Calculated properties

Compound; Space group; Case; Method; Remark; Result; measured
ferroelectric LiO3Ta; -; biaxially strained by +2.4% in the (0001) plane; DFT-r2SCAN; -; volume 10.9 Å³ per atom; unstrained LiO3Ta (R3c): volume = 10.57 Å³/atom (293 K, diffraction)
GeS4Sn; I-4; uniaxial [100] strain of +0.8%; mBJ; doubtful; hole mass (harmonic mean over directions) 0.831 m_e; -
PtSe4Ta; P2/m; -; PBE+D3(BJ); -; volume 21.7 Å³ per atom; -
LiFeN; P63mc; -0.75% uniaxial strain along [0001]; vdW-DF-C09; -; lowest optical phonon at the zone centre (negative if imaginary) 75.47 cm⁻¹; -
Pd3IrPt2Ge3; Pm; +1.5% biaxial strain in the (010) plane; DFT-PBE; -; density of states within about 0.2 eV of the Fermi level 0.349 states/eV per atom; -
Ge4Pb; I-4m2; -; MACE-MPA-0 (machine-learned potential); -; lowest optical phonon at the zone centre (negative if imaginary) 34.90 cm⁻¹; -
BrF2Tl3; P-6m2; -; DFT-PBE; -; electron effective mass 0.47 electron masses; -
WSSe; P-3m1; P-3m1 order with 0% unlike pairs; PBE+D3(BJ); -; "density 8.777 g/cm³; mean distance to the nearest neighbour 2.473 Å; lattice constant a 3.214 Å; lattice constant c 24.94 Å"; -
O3TiY; Pm-3m; -; DFT-PBE; -; bulk modulus 189 GPa; O3TiY (GdFeO3-type perovskite, Pnma): bulk modulus = 163 GPa (isothermal, from high-pressure compression)
N8Nb3Ti4Zr; R3m; uniaxial [0001] strain of +2%; DFT (LDA); -; "lattice constant a 3.005 Å; lattice constant c 60.93 Å; density 7.042 g/cm³; mean distance to the nearest neighbour 2.127 Å; shortest distance from N to its first shell of neighbours 2.087 Å; longest distance from N to its first shell of neighbours 2.238 Å"; -
Ta2Nb2AsBi3; C2; +2% biaxial strain in the (001) plane, other dimensions held; DFT-PBE; -; calculated band gap 0.00 eV; -
O9Pb3Sn2Zr; Pmm2; -; SevenNet-l3i5 (machine-learned potential); without LO-TO splitting; highest zone-center phonon 669 cm⁻¹; -
LiSb2; Cmcm; biaxially strained by -0.75% in the (100) plane; DFT-PBEsol; -; volume 23.5 Å³ per atom; -
GaS2Se2V; P-4m2; biaxially strained by -1.5% in the (001) plane; PBE+D3(BJ); -; magnetic moment 0.16 μB per atom; -
α-GaN; -; -; GW (G₀W₀@PBE); -; calculated band gap 2.91 eV; band gap = 3.5 eV (bulk)
InGaSbBi; R3m; -1.5% biaxial strain in the (10-10) plane; DFT-PBEsol; -; "lattice constant c 22.07 Å; density 6.560 g/cm³; mean distance to the nearest neighbour 2.734 Å; shortest distance from In to its first shell of neighbours 2.800 Å; longest distance from In to its first shell of neighbours 2.834 Å; strain normal to the (10-10) plane 1.383 %"; -
Ga4Al2P3Sb3; P-4m2; on the lattice of Ga4Al2P3As3; DFT-PBE; -; hole mass (harmonic mean over directions) 0.173 m_e; -
GeSb2Te4; -; freestanding sheet, uniaxially strained in-plane by -1%, normal to a shortest lattice vector; rSCAN; doubtful; electron affinity 4.20 eV; -
CrMo3N4; C2/m; at 10 gigapascals; SevenNet-0 (machine-learned potential); -; volume 9.5 Å³ per atom; -
MgS5Zn4; R3m; -; MACE-MPA-0+D3(BJ) (machine-learned potential); -; formation energy -0.99 eV per atom; -
Al2CuRu; P4/mmm; -; SevenNet-0 (machine-learned potential); -; "elastic constant C44 35.69 GPa; Poisson's ratio (Hill average) 0.418; longitudinal speed of sound in a polycrystal 5.504 km/s; transverse speed of sound in a polycrystal 2.070 km/s; elastic Debye temperature 296.3 K"; -
SY; Fm-3m; lattice parameters set to LaS values; DFT-PBEsol; -; "density of states within about 0.2 eV of the Fermi level 0.554 states/eV per atom; mean Fermi velocity 7.437 10⁵ m/s; shear modulus (Hill average) 25.45 GPa; Young's modulus (Hill average) 62.86 GPa; elastic constant C11 96.42 GPa; elastic constant C12 11.09 GPa"; "SY (Fm-3m): shear modulus = 48.9 GPa (from the elastic constants, on a single crystal); unstrained SY (Fm-3m): Young's modulus = 125.5 GPa (single crystal, isotropic average of ultrasonic single-crystal elastic constants), C11 = 250 GPa, C12 = 20 GPa"
PtS2; Fd-3m; -; DFT-PBE; -; "density 6.681 g/cm³; mean distance to the nearest neighbour 2.401 Å; lattice constant a 10.10 Å; mean distance from the Pt site to its 6 nearest neighbours 2.401 Å"; PtS2 (hexagonal, P-3m1): density = 7.66 g/cm³ (powder)
HgTe2Zn; P-4m2; -; DFT-PBE; -; formation energy -0.42 eV per atom; -